Calculated properties

Compound & Space group & Case & Functional & Remark & Result & experimental value \\
\hline
Pd4Cu2InGa & I4/mmm & - & PET-OMat-S (machine-learned potential) & - & formation energy -0.42 eV per atom & - \\
LaYMn₂Al₆ & Fm-3m & - & MACE-MPA-0 (machine-learned potential) & - & volume 19.1 Å³ per atom & - \\
ordered In₀.₂Al₀.₈As₀.₈Sb₀.₂ & I-4m2 & - & HSE06 & - & calculated smallest direct gap 1.623 eV; median energy of the optical transitions 4.756 eV & - \\
ZnIn₂Se₄ & P-42m & - & LDA & - & volume 25.6 Å³ per atom & ZnIn2Se4 (I-4): volume = 26.60 Å³/atom (diffraction) \\
Hg₆TeS₃Se₂ & - & 2D sheet & PBEsol & doubtful: the gap is so narrow that the bands may be inverted & mean electron effective mass 0.21 electron masses & - \\
Co₂TiSi₂ & I4/mmm & - & PET-OMat-S (machine-learned potential) & - & bulk modulus 174 GPa & - \\
C & C2/m & -1% uniaxial strain parallel to [100] & SCC-DFTB (tight binding) & - & calculated band gap 6.77 eV & unstrained C (phase not stated): band gap = 5.5 eV (indirect) \\
Ag₃CuSe₂ & R32 & -1% (11-20) biaxial strain & r2SCAN & doubtful: the gap is so narrow that the bands may be crossed or inverted & calculated smallest direct gap 0.431 eV & - \\
Mg₂ZnBN₃ & P6₃/mmc & -0.75% (0001) biaxial strain & PBEsol & - & hole mass (harmonic mean over directions) 0.436 m_e; energy relative to the unstrained cell 1.181 meV/atom; mean in-plane stress, positive in tension -1.984 GPa & - \\
Pt2PbSn & Fdd2 & - & MACE-MPA-0 (machine-learned potential) & - & formation energy -0.42 eV per atom & - \\
Sc4PbTe3 & Pm-3m & - & PBEsol & - & volume 24.7 Å³ per atom & - \\
CaPb₂Te₃ & P-3m1 & - & LDA & - & calculated smallest direct gap 1.035 eV & - \\
Cd2Zn3Se3Te2 & R3m & at 2 GPa & HSE06 & - & volume 26.8 Å³ per atom & - \\
TaAl₅ & R32 & - & TM & - & formation energy -0.19 eV per atom & - \\
β-HgS & - & -1.2% uniaxial strain parallel to [111] & HSE06 & - & calculated band gap 0.40 eV & HgS (F-43m): optical gap = 0.54 eV (film, absorption edge from transmission and reflection) \\
CaHfN₂ & I4₁/amd & - & PBEsol & - & formation energy -1.60 eV per atom & - \\
SrFeBi2O6 & R3 & +3% uniaxial strain along [0001] & r2SCAN & - & lattice constant a 5.729 Å; lattice constant c 15.67 Å; density 7.354 g/cm³; mean distance to the nearest neighbour 2.147 Å; shortest distance from Bi to its first shell of neighbours 2.205 Å; longest distance from Bi to its first shell of neighbours 2.394 Å & - \\
LiAgVF₆ & P312 & - & r2SCAN & - & density 4.316 g/cm³; mean distance to the nearest neighbour 1.948 Å; lattice constant a 5.188 Å; lattice constant c 4.617 Å; mean distance from the Ag site to its 6 nearest neighbours 2.327 Å & - \\
TaSbO₅ & Pmc2₁ & - & r2SCAN & - & density 6.626 g/cm³; mean distance to the nearest neighbour 1.932 Å; lattice constant a 3.830 Å; lattice constant b 12.89 Å; lattice constant c 3.885 Å; mean distance from the Sb site to its 5 nearest neighbours 1.951 Å & - \\
VMoPtNi & Pmmm & - & r2SCAN & - & formation energy -0.29 eV per atom & - \\
Ta₇Ni & I4/mmm & - & MACE-MPA-0 (machine-learned potential) & without LO-TO splitting & highest zone-center phonon frequency 137 cm⁻¹ & - \\
Mn₄NiAl₅ & P4/mmm & - & r2SCAN & - & volume 13.1 Å³ per atom & - \\
Li₂SrPH & Cmcm & - & LDA & doubtful: it includes the strain energy of another functional's geometry & formation energy -0.83 eV per atom & - \\
Hf₅FeZn₄ & P4/mmm & - & PBEsol & - & density 11.96 g/cm³; mean distance to the nearest neighbour 2.780 Å; lattice constant a 3.207 Å; lattice constant c 16.34 Å; mean distance from the Hf site to its first shell of neighbours 2.887 Å & - \\
RuNi5Cu2 & P-6m2 & - & PET-OMat-S (machine-learned potential) & - & bulk modulus 194 GPa & - \\
L12 Pt₃Sn & - & - & LDA & - & density of states within about 0.2 eV of the Fermi level 0.300 states/eV per atom; mean Fermi velocity 3.150 10⁵ m/s & - \\
TiSiC₂ & R3m & - & LDA & - & calculated smallest direct gap 1.315 eV & - \\
C6H10S2 & P21/c & +1.5% biaxial strain in the (001) plane & r2SCAN+D3(BJ) & doubtful & mean electron effective mass 0.88 electron masses & - \\
Ti₂SnN & P6₃/mmc & (0001) in-plane biaxial strain of +2%, no out-of-plane cell relaxation & r2SCAN & - & density of states within about 0.2 eV of the Fermi level 0.697 states/eV per atom; energy relative to the unstrained cell 9.980 meV/atom; mean in-plane stress, positive in tension 5.873 GPa & - \\
CeScNi2Bi2 & P-4m2 & - & r2SCAN & - & net magnetic moment 0.16 μB per atom & - \\
MnPtCoGe & F-43m & - & HSE06 & - & calculated band gap 0.00 eV & - \\
SO₂ & Aea2 & 2 GPa & LDA & - & hole mass (harmonic mean over directions) 1.335 m_e & - \\